Simulation summary

We ran rev-vdW-DF2 on B2 titanium aluminide and found that its density of states within about 0.2 eV of the Fermi energy is 1.164 states/eV per atom and its mean Fermi velocity ⟨v$_{F}$⟩ is 2.680 10⁵ m/s. When TiW2 (I4/mmm) is calculated with DFT (r2SCAN), the density of states within about 0.2 eV of the Fermi energy is 0.934 states/eV per atom, the mean Fermi velocity ⟨v$_{F}$⟩ is 4.404 10⁵ m/s, the Hill shear modulus is 47.57 GPa, the modulus of elasticity (Hill average) is 133.2 GPa, the elastic stiffness coefficient c$_{11}$ is 341.9 GPa and the elastic stiffness coefficient c$_{12}$ is 166.0 GPa. We ran DFT (r2SCAN) on AlCo$_{2}$Nb (P4/mmm) and found that its density of states within about 0.2 eV of the Fermi energy is 0.648 states/eV per atom, its mean Fermi velocity ⟨v$_{F}$⟩ is 4.268 10⁵ m/s, its Hill shear modulus is 102.4 GPa, its modulus of elasticity (Hill average) is 264.2 GPa, its elastic stiffness coefficient c$_{11}$ is 333.5 GPa and its elastic stiffness coefficient c$_{12}$ is 140.0 GPa. When Li5Zn2 (R-3m) is calculated with DFT (PBEsol), the density of states within about 0.2 eV of the Fermi energy is 0.434 states/eV per atom. When face-centered cubic aluminum (+0.5% biaxial strain in the (110) plane) is calculated with DFT (r2SCAN), the density of states within about 0.2 eV of the Fermi energy is 0.368 states/eV per atom, the mean Fermi velocity ⟨v$_{F}$⟩ is 14.94 10⁵ m/s, the Drude plasma energy ħω_p averaged over directions is 12.38 eV and the ⟨ρλ⟩ (orientational average) is 5.316 10⁻¹⁶ Ω m². When unstrained Al (Fm-3m) is measured, the plasma energy is 14.8 eV and the product of resistivity and mean free path is 7.6 10⁻¹⁶ Ω m² (single crystal, by Fuchs' model, residual resistivity against thickness). We ran DFT (PBEsol) on InSc$_{2}$ (P6$_{3}$/mmc) and found that its density of states within about 0.2 eV of the Fermi energy is 1.389 states/eV per atom, its Drude plasma energy ħω_p averaged over directions is 2.876 eV, its Drude plasma frequency for light polarized in the basal plane is 2.301 eV, its Drude plasma energy ħω_p along the c axis is 3.772 eV, its ⟨ρλ⟩ (orientational average) is 13.97 10⁻¹⁶ Ω m² and its ab-plane ρ × λ is 21.18 10⁻¹⁶ Ω m². We ran DFT (PBEsol) on In$_{2}$Pt (Fm$\bar{3}$m) and found that its density of states within about 0.2 eV of the Fermi energy is 0.376 states/eV per atom, its mean Fermi velocity ⟨v$_{F}$⟩ is 11.41 10⁵ m/s, its Hill shear modulus is 30.96 GPa, its modulus of elasticity (Hill average) is 84.75 GPa, its elastic stiffness coefficient c$_{11}$ is 145.4 GPa and its elastic stiffness coefficient c$_{12}$ is 88.75 GPa. We ran LDA (VWN) on delta-Ni$_{2}$Al$_{3}$ and found that its density of states within about 0.2 eV of the Fermi energy is 0.259 states/eV per atom. We ran PW91 on beta-SrSi2 (I41/amd) and found that its density of states within about 0.2 eV of the Fermi energy is 0.277 states/eV per atom. When PtZn (P$\bar{6}$m2) is calculated with DFT (r2SCAN), the density of states within about 0.2 eV of the Fermi energy is 0.436 states/eV per atom, the mean Fermi velocity ⟨v$_{F}$⟩ is 8.048 10⁵ m/s, the Drude plasma energy ħω_p averaged over directions is 7.837 eV, the Drude plasma frequency for light polarized in the basal plane is 7.152 eV, the Drude plasma energy ħω_p along the c axis is 9.052 eV and the ⟨ρλ⟩ (orientational average) is 7.714 10⁻¹⁶ Ω m². When Al$_{2}$WTi$_{3}$C$_{2}$ (P3m1) is calculated with DFT (PBEsol), the density of states within about 0.2 eV of the Fermi energy is 0.355 states/eV per atom. When nickel monoaluminide (R$\bar{3}$m) is calculated with DFT (PBEsol), the density of states within about 0.2 eV of the Fermi energy is 0.704 states/eV per atom, the Hill shear modulus is 55.00 GPa, the modulus of elasticity (Hill average) is 145.6 GPa, the elastic stiffness coefficient c$_{11}$ is 193.4 GPa, the elastic stiffness coefficient c$_{12}$ is 110.6 GPa and the elastic stiffness coefficient c$_{13}$ is 86.45 GPa. Experiment gives NiAl (Pm-3m) a shear modulus of 71.5 GPa (polycrystal, 295 K) and a Young's modulus of 184 GPa (single crystal, aggregate average of measured single-crystal constants). When full-Heusler Pd$_{2}$LiGe is calculated with DFT (PBE), the density of states within about 0.2 eV of the Fermi energy is 0.446 states/eV per atom and the mean Fermi velocity ⟨v$_{F}$⟩ is 7.197 10⁵ m/s. When hexagonal niobium diboride (+1% biaxial strain in the (11-20) plane) is calculated with DFT (PBEsol), the density of states within about 0.2 eV of the Fermi energy is 0.349 states/eV per atom, the mean Fermi velocity ⟨v$_{F}$⟩ is 8.060 10⁵ m/s, the Drude plasma energy ħω_p averaged over directions is 8.408 eV, the ⟨ρλ⟩ (orientational average) is 6.124 10⁻¹⁶ Ω m², the energy difference ΔE with respect to the unstrained lattice is 3.628 meV per atom and the mean in-plane stress (negative in compression) is 6.276 GPa. When TiZrHfN$_{3}$ (I4mm) is calculated with r2SCAN+SOC, the density of states within about 0.2 eV of the Fermi energy is 0.334 states/eV per atom. We ran AM05 on hcp Y (P63/mmc) (at 4.5 GPa) and found that its density of states within about 0.2 eV of the Fermi energy is 1.837 states/eV per atom and its mean Fermi velocity ⟨v$_{F}$⟩ is 2.725 10⁵ m/s. We ran WC on TaNbMo2 (Fm-3m) and found that its density of states within about 0.2 eV of the Fermi energy is 0.587 states/eV per atom and its mean Fermi velocity ⟨v$_{F}$⟩ is 8.050 10⁵ m/s. When L12 TiPt3 (Pm-3m) is calculated with DFT (PBE) (remark: doubtful), the density of states within about 0.2 eV of the Fermi energy is 0.386 states/eV per atom. We ran revPBE on B2 RhY (Pm-3m) (remark: doubtful) and found that its density of states within about 0.2 eV of the Fermi energy is 0.554 states/eV per atom and its mean Fermi velocity ⟨v$_{F}$⟩ is 4.811 10⁵ m/s. When SrZn2Sb2 (P-3m1) (on the lattice of CaZn2Sb2) is calculated with WC (remark: doubtful), the density of states within about 0.2 eV of the Fermi energy is 0.045 states/eV per atom. We ran DFT (PBEsol) on tungsten (Im$\bar{3}$m) and found that its density of states within about 0.2 eV of the Fermi energy is 0.450 states/eV per atom, its mean Fermi velocity ⟨v$_{F}$⟩ is 8.363 10⁵ m/s, its Hill shear modulus is 154.8 GPa, its modulus of elasticity (Hill average) is 401.2 GPa, its elastic stiffness coefficient c$_{11}$ is 547.0 GPa and its elastic stiffness coefficient c$_{12}$ is 217.2 GPa. Experiment gives W (Im-3m) a shear modulus of 160 GPa (298 K, annealed), a Young's modulus of 400 GPa (bulk), a C11 of 515 GPa (bcc, 298 K) and a C12 of 204.4 GPa (single crystal, 300 K). We ran DFT (LDA) on face-centered cubic platinum (-2.4% uniaxial strain along [110]) and found that its density of states within about 0.2 eV of the Fermi energy is 1.708 states/eV per atom, its mean Fermi velocity ⟨v$_{F}$⟩ is 4.478 10⁵ m/s, its Drude plasma energy ħω_p averaged over directions is 9.133 eV, its ⟨ρλ⟩ (orientational average) is 3.437 10⁻¹⁶ Ω m², its energy difference ΔE with respect to the unstrained lattice is 6.135 meV per atom and its σ (uniaxial, tension positive) is -6.697 GPa. Experimentally, unstrained Pt (Fm-3m) has a plasma energy of 5.1 eV. When Mo$_{3}$Ti (P4/mmm) is calculated with DFT (LDA), the density of states within about 0.2 eV of the Fermi energy is 0.655 states/eV per atom and the mean Fermi velocity ⟨v$_{F}$⟩ is 6.171 10⁵ m/s. We ran SCAN on HgCsBr$_{3}$ (Pm$\bar{3}$m) (on the lattice of CsCdBr3) (remark: doubtful) and found that its density of states within about 0.2 eV of the Fermi energy is 0.123 states/eV per atom. We ran DFT (r2SCAN) on NbVRuC (P-6m2) and found that its density of states within about 0.2 eV of the Fermi energy is 0.671 states/eV per atom. We ran DFT (LDA) on B2 GaCo (Pm$\bar{3}$m) and found that its density of states within about 0.2 eV of the Fermi energy is 0.600 states/eV per atom, its mean Fermi velocity ⟨v$_{F}$⟩ is 2.807 10⁵ m/s, its Hill shear modulus is 75.21 GPa, its modulus of elasticity (Hill average) is 202.3 GPa, its elastic stiffness coefficient c$_{11}$ is 262.9 GPa and its elastic stiffness coefficient c$_{12}$ is 195.2 GPa. When hcp cadmium metal is calculated with DFT (LDA), the density of states within about 0.2 eV of the Fermi energy is 0.270 states/eV per atom. When fcc lanthanum (Fm$\bar{3}$m) (+2% biaxial strain in the (001) plane, other dimensions held) is calculated with WC, the density of states within about 0.2 eV of the Fermi energy is 1.847 states/eV per atom and the mean Fermi velocity ⟨v$_{F}$⟩ is 4.414 10⁵ m/s. We ran DFT (PBEsol) on TiP2 (P6/mmm) and found that its density of states within about 0.2 eV of the Fermi energy is 0.785 states/eV per atom and its mean Fermi velocity ⟨v$_{F}$⟩ is 5.136 10⁵ m/s. When NbMo2Pt (P42/mmc) is calculated with r2SCAN+SOC, the density of states within about 0.2 eV of the Fermi energy is 1.148 states/eV per atom. When SrSi (Cmcm) is calculated with DFT (PBEsol), the density of states within about 0.2 eV of the Fermi energy is 0.389 states/eV per atom, the mean Fermi velocity ⟨v$_{F}$⟩ is 3.596 10⁵ m/s, the Drude plasma energy ħω_p averaged over directions is 2.574 eV and the ⟨ρλ⟩ (orientational average) is 33.58 10⁻¹⁶ Ω m². We ran DFT (PBEsol) on osmium dioxide (P4$_{2}$/mnm) and found that its density of states within about 0.2 eV of the Fermi energy is 0.473 states/eV per atom, its Drude plasma energy ħω_p averaged over directions is 3.432 eV, its Drude plasma frequency for light polarized in the basal plane is 3.467 eV, its Drude plasma energy ħω_p along the c axis is 3.361 eV, its ⟨ρλ⟩ (orientational average) is 15.46 10⁻¹⁶ Ω m² and its ab-plane ρ × λ is 15.20 10⁻¹⁶ Ω m².